## Br2 Ge3 Se2 (space group Cm)
HSE results
calculated Eg: 1.23 eV

## Cd1 Li4 P2 (space group Pmm2)
r2SCAN+rVV10 results
calculated Kane energy parameter of the lowest vertical band-to-band transition: 2.35 eV
calculated optical absorption edge minus bandgap: 0.31 eV

## Ag1 Al1 Cl6 Mg1 (space group P312)
r2SCAN+rVV10 results
V/N: 22.6 Å3/atom

## Ge2Se3Cl2 (space group Amm2)
rev-vdW-DF2 results
V/N: 27.5 Å3/atom

## Cd1 Mg2 Zn3 (space group P6_3/mmc)
r²SCAN results
ρ: 5.66 g/cm^3
decomposition energy ΔEd (compound minus competing phases): 35 meV atom⁻¹
cohesive energy (E_coh): 1.59 eV atom⁻¹
density of states at the Fermi level: 0.24 per eV per atom

## Ga1 Hg1 Mg2 (space group Fm-3m)
r²SCAN results
formation energy: -0.16 eV atom⁻¹

## Ca2 Pd1 (space group I4/mmm)
GGA-PBEsol results
magnetic moment per atom: 0.00 μB per atom

## In3SeS2 (space group Cm)
r2SCAN+rVV10 results
formation energy: -0.68 eV atom⁻¹

## Ag1 Pt5 Si1 (space group P4/mmm)
r²SCAN results
V/N: 15.6 Å3/atom

## Ca1 Rh4 Sn2 Y1 (space group P4/mmm)
r²SCAN results
formation energy: -0.69 eV atom⁻¹

## 3R-LaCuO2
r2SCAN, of the electrons alone, at long wavelengths results
refractive index n: 2.138
Δn: 0.138

## Cu1 La1 Si1 (space group P-6m2)
GGA-PBEsol results
formation energy: -0.61 eV atom⁻¹

## F5 Li2 Mo1 (space group I4/m)
r2SCAN+U results
V/N: 12.7 Å3/atom

## Ca2 N3 Sb1 (space group C2/m)
r²SCAN results
magnetic moment per atom: 0.00 μB per atom

## As1 Pb4 Se3 (space group R-3m)
isotropic Eliashberg theory in PBEsol results
isotropic Eliashberg Tc: 3.5 K

## K1 O2 Sc1 (space group R-3m)
HSE results
calculated smallest valence-to-conduction band separation at the same k-point: 5.89 eV

## Al1 Lu1 (space group Cmcm)
r2SCAN+rVV10 results
formation energy: -0.42 eV atom⁻¹

## Cs4Te2Se3S (space group P1)
G0W0@r2SCAN, before the exciton results
calculated G₀W₀ quasiparticle gap (excitonic effects neglected): 2.18 eV

## B2 C3 Sc8 (space group R-3m)
r2SCAN, from the Fermi surface results
average unscreened plasma frequency: 2.44 eV

## Be3 Cu1 Nb2 (space group R-3m)
r²SCAN results
formation energy: -0.17 eV atom⁻¹

## 1T-Nb2CS2 (space group P-3m1)
GGA-PBEsol results
logarithmic average phonon frequency ω_log: 23.9 meV
London penetration depth λL in the clean limit: 64 nm
superconducting coherence length in the clean limit: 478 nm
superconducting gap anisotropy on the Fermi surface: 45 %
twice the first moment of the Eliashberg function α²F(ω): 512 meV²

## O9 P2 Sr4 Ti5 (space group P4/mmm)
r²SCAN results
highest magnetic moment on any atom: 0.32 Bohr magnetons
magnetization: 0.00 T
absolute value of the spin polarization at EF: 0.0 %
lowest energy among non-FM spin configurations, referenced to FM: -8 meV per magnetic atom

## V7Pt (space group I4/mmm)
r²SCAN results
magnetic moment per atom: 0.00 μB per atom

## TlCrF4 (space group P4/mmm)
r²SCAN results
average electron effective mass: 1.13 m0

## Ge1 Li2 Sr1 (space group Pmmn)
HSE results
V/N: 23.0 Å3/atom

## LiZnBO3 (space group C2/c)
HSE results
V/N: 10.1 Å3/atom

## ordered Zr0.5Ti0.5 (space group P-6m2)
r²SCAN results
highest magnetic moment on any atom: 0.80 Bohr magnetons
magnetization: 0.02 T
absolute value of the spin polarization at EF: 3 %
lowest energy among non-FM spin configurations, referenced to FM: -13 meV per magnetic atom

## Al1 K1 O2 (space group P4_12_12)
r2SCAN+rVV10 results
V/N: 14.4 Å3/atom
measured: Al1 K1 O2 (Pbca): volume 14.35 Å³/atom (diffraction)

## Ba1 H8 Ir1 Mg2 (space group P-3m1)
r2SCAN+rVV10 results
V/N: 11.1 Å3/atom

## Al1 Y1 Zn2 (space group Fm-3m)
r²SCAN results
V/N: 18.1 Å3/atom

## Ca2 Ge3 Zn1 (space group P6_3/mmc)
r²SCAN results
density of states at the Fermi level: 0.108 per eV per atom

## La1 Li1 O7 Ta2 (space group I-4m2)
r2SCAN, of the electrons alone, at long wavelengths results
refractive index n: 2.013
Δn: 0.136